First-principles data

WTi3O8 (C2/m), +1.5% biaxial strain in the (010) plane; PBE; distance from titanium to the furthest atom in its first coordination sphere: 2.061 Å; ε$_{zz}$ (z normal to the (010) plane): -1.007 %
Pt$_2$Si (P6$_3$/mmc); PBE; lattice parameter a: 4.079 Å; lattice constant c: 6.327 Å; ρ$_{calc}$: 15.24 g/cm^3; ⟨d$_{NN}$⟩: 2.516 Å; shortest Si–neighbor distance in the first coordination shell: 2.355 Å; distance from silicon to the furthest atom in its first coordination sphere: 2.355 Å [measured: Pt2Si (I4/mmm): density = 16.268 g/cm³ (X-ray)]
CaCu5-type ThNi$_5$; optB86b-vdW; magnetic moment per atom: 0.15 μ_B/atom
Ti$_2$NbVO$_8$ (C2/m), P = 6 GPa; LDA; DOS within ~0.4 eV of E$_F$: 0.402 states/eV per atom; near-E$_F$ spin polarization: 62.79 %; highest spin magnetic moment among all atomic sites: 1.158 Bohr magnetons
GeSi$_2$N$_4$ (R3m), uniaxial strain ∥ [0001]: -3%; PBE (remark: without LO-TO splitting); highest Γ-point phonon frequency: 941 cm⁻¹
In$_2$TeP (Imma); r2SCAN; ΔE$_f$: -0.12 eV/atom
InGaAl2Sb4 (P3m1), P3m1 order with 10% unlike pairs; PBEsol; ΔE$_f$: -0.08 eV/atom
ordered Cs1.5Rb0.5LiInF6 (R3m); r2SCAN; calculated smallest direct gap: 6.304 eV
Na$_2$HPO$_4$ (P2$_1$); HSE06@PBE; calculated band gap E$_g$: 6.83 eV
MnZnO$_3$ (R32); PBEsol; magnetic moment per atom: 0.00 μ_B/atom
SrHfCu$_{10}$ (P6/mmm), +1.5% equibiaxial strain in (10-10); PBEsol; lattice constant c: 8.179 Å; ρ$_{calc}$: 8.671 g/cm^3; ⟨d$_{NN}$⟩: 2.520 Å; shortest Hf–neighbor distance in the first coordination shell: 2.812 Å; distance from hafnium to the furthest atom in its first coordination sphere: 3.208 Å
ScNbO4 (P-4m2); vdW-DF2; calculated band gap E$_g$: 1.86 eV [measured: ScNbO4 (monoclinic wolframite-type, P2/c): band gap = 4.8 eV (powder, UV-vis diffuse reflectance)]
InBN$_2$ (R3m), P = 1 GPa; HSE06@PBE; calculated smallest direct gap: 1.903 eV
AgLi7O4 (Cm); SevenNet-0 (machine-learned potential); wavenumber of the lowest-lying optical phonon at the Brillouin zone centre (negative if imaginary): 67.26 cm⁻¹
B2PSb (R3m); r2SCAN+D3(BJ) (remark: doubtful: it includes the strain energy of another functional's geometry); ΔE$_f$: 0.07 eV/atom
CdSc$_2$SnO$_6$ (P-6m2); LDA; calculated band gap E$_g$: 0.00 eV
LuMo6S8 (R-3), +2.4% biaxial strain in the (0001) plane; LDA; total energy per atom referenced to zero strain: 9.133 meV/atom; direction-averaged in-plane stress σ$_{ip}$ (positive for tension): 3.601 GPa
HfSTe, two-dimensional (2D) nanosheet, +1.5% equibiaxial in-plane strain; PBEsol; total energy per atom referenced to zero strain: 3.990 meV/atom; avg. in-plane σ$_{2D}$ (tension > 0): 1.190 N/m
half-Heusler MgCuBi (F-43m); PBEsol; DOS within ~0.2 eV of E$_F$: 0.195 states/eV per atom; average band velocity magnitude at E$_F$: 7.727 10⁵ m/s
MnFePd$_3$Ni$_3$ (P-4m2), +1% equibiaxial strain in (001); PBEsol; DOS within ~0.2 eV of E$_F$: 0.685 states/eV per atom; near-E$_F$ spin polarization: -40.75 %; highest spin magnetic moment among all atomic sites: 3.698 Bohr magnetons; total energy per atom referenced to zero strain: 1.726 meV/atom; direction-averaged in-plane stress σ$_{ip}$ (positive for tension): 2.283 GPa
MgZnO2 (P3m1), P3m1 order with 50% unlike pairs; rigid-ion Morse (force field); total energy with respect to the P3m1 configuration with 33% unlike-atom pairs: -0.155 meV/atom
InAlSe$_3$ (R3c); r2SCAN+D3(BJ) (remark: doubtful: it includes the strain energy of another functional's geometry); ΔE$_f$: -0.76 eV/atom
MgZn$_4$O$_5$ (R3m), -1.5% equibiaxial strain in (0001); PBE; calculated smallest direct gap: 0.929 eV [measured: Zn0.8Mg0.2O (alloy, Fm-3m): smallest direct gap = 4.73 eV (film, abstract says band gap)]
Fe$_3$HgC (Pm-3m); PBE; DOS within ~0.2 eV of E$_F$: 1.195 states/eV per atom; near-E$_F$ spin polarization: -58.70 %; shear modulus (VRH average): 52.31 GPa; E$_{Hill}$: 141.7 GPa; elastic constant C$_{11}$: 244.2 GPa; elastic constant C$_{12}$: 120.5 GPa
CsCa$_4$AsO$_3$ (P-6m2); PBE; hole eff. mass (directional harmonic avg.): 1.978 m₀
GeSiO$_4$ (Cmmm), +0.8% equibiaxial strain in (001); vdW-DF2; mean atomic volume: 9.6 A^3/atom
MnTiO$_3$-II; LDA; calculated smallest direct gap: 1.158 eV
GeSi$_3$ (P-4m2), +3% equibiaxial strain in (100); B3LYP; calculated band gap E$_g$: 1.47 eV
Al2AsSb (P4/mmm); PBEsol; mean atomic volume: 20.8 A^3/atom
LaRu$_3$SiSb (P-6m2), uniaxial strain ∥ [1-100]: +1.6%; SCAN; DOS within ~0.2 eV of E$_F$: 0.745 states/eV per atom
MoSbBr (P-6m2), P = 1 GPa; PBE+D3(BJ); (V − V$_0$)/V$_0$: -1.939 %
Ga$_4$B$_2$N$_3$Sb$_3$ (Cm); rSCAN (remark: doubtful: it includes the strain energy of another functional's geometry); ΔE$_f$: 0.05 eV/atom